Crystal & Space group & System & expt. & Method & Remark & Ionization energy [eV] \\
\hline
cotunnite-type BaH2 & - & (100) surface plane, 6.6 Å film & - & HSE06@PBE & - & 5.40 \\
ordered InP0.5Sb0.5 & R3m & (11-20) surface plane, 4.4 Å film & - & PBE & - & 5.09 \\
NaBiS2 & R-3m & (11-20) surface plane, 4.0 Å film & - & r2SCAN & - & 5.07 \\
ordered Hf0.5Ti0.5O2 & P2_1/m & (010) surface plane, 3.8 Å film & - & PBE & - & 7.58 \\
zinc-blende AlAs & F-43m & (110) surface plane, 8.1 Å film & AlAs (F-43m): ionisation energy = 6 eV & HSE06 & - & 5.85 \\
GaAl2Sb3 & Cm & (010) surface plane, 13.0 Å film & - & PBE & - & 4.66 \\
Na4ZrCO6 & C2 & (100) surface, 14.0 Å film & - & LDA & - & 4.62 \\
ferroelectric LiNbO3 & R3c & (11-20) surface plane, 10.4 Å film & - & WC & - & 6.69 \\
Cd2SnO4 & - & (010) film, about 10 Å thick & - & AM05 & - & 5.84 \\
monoclinic KO3Cl & P21/m & (010) surface, 8.4 Å film & - & LDA & - & 6.87 \\
4H-SnS2 & - & two-dimensional structure, 3 layers & SnS2 (P-3m1): ionisation energy = 6.44 eV (single crystal, 300 K, slight surface contamination, possible band bending, XPS) & PBE+D3(BJ) & - & 6.67 \\
Mg3Zn2O5 & C2/m & (100) surface, 4.3 Å film & - & LDA & - & 4.27 \\
PtS2 & - & sheet & - & PBE & - & 6.36 \\
InSbSeTe2 & R3m & sheet, 1 layer & - & r2SCAN+rVV10 & doubtful & 4.74 \\
CdCl2 & R-3m & two-dimensional structure, 2 layers & - & PBE+D3(BJ) & - & 7.96 \\
Mg2Zn2S3Se & P3m1 & (11-20) surface plane, 5.9 Å film & - & PBEsol & - & 5.93 \\
wurtzite GaAs & - & (11-20) surface plane, 4.1 Å film & GaAs (F-43m): ionisation energy = 5.5 eV (photoemission threshold) & RPBE & - & 5.29 \\
AlNbO4 & Pbcn & (010) surface, 11.3 Å film & - & PBE0 & - & 8.29 \\
YAlO3 & R-3c & (11-20) surface plane, 10.6 Å film & - & PBE & - & 6.45 \\
ordered W0.5Mo0.5O3 & Pmn2_1 & two-dimensional structure, 1 layer & - & LDA & doubtful & 8.71 \\
AgP2SbSe6 & C2 & sheet, 1 layer & - & PBE+D3(BJ) & - & 5.35 \\
2H-WTe2 & P6_3/mmc & two-dimensional structure, 4 layers & - & SCAN & - & 4.70 \\
SnSi2 & C2/m & (100) surface, 18.5 Å film, hydrogen-capped & - & SCAN & - & 4.57 \\
scrutinyite-type SnO2 & - & (001) surface plane, 10.6 Å film & SnO2 (P42/mnm): ionisation energy = 7.9 eV (valence band maximum relative to vacuum) & PW91 & - & 7.37 \\
In2Ga3PAs4 & R3m & (11-20) surface plane, 6.1 Å film & - & HSE06+D3(BJ) & - & 5.45 \\
GeHfO4 & Cmmm & (100) surface plane, 9.8 Å film & - & PBE & - & 7.64 \\
half-Heusler TiPtGe & F-43m & (110) surface plane, 4.2 Å film & - & HSE06 & doubtful: the step to a band edge, which was taken from another method's bands, may not hold here & 4.42 \\
zinc-blende GaN & F-43m & (110) surface, 7.9 Å film & GaN (P63mc): ionisation energy = 7.5 eV (p-type; sum of electron affinity and band gap) & PBEsol+D3 & - & 5.82 \\
BO2N & Pmm2 & two-dimensional structure, 1 layer & - & LDA & doubtful & 7.77 \\
GaSb-I & - & (110) surface plane, 17.3 Å film & ionisation energy = 4.91 eV ((110) face) & PBEsol & - & 4.47 \\
SrCaCd2Br8 & - & two-dimensional structure & - & LDA & - & 7.60 \\
γ-CuI & F-43m & (110) surface plane, 4.2 Å film & CuI (F-43m): ionisation energy = 6 eV (photoemission threshold) & HSE06+D3(BJ) & - & 5.48 \\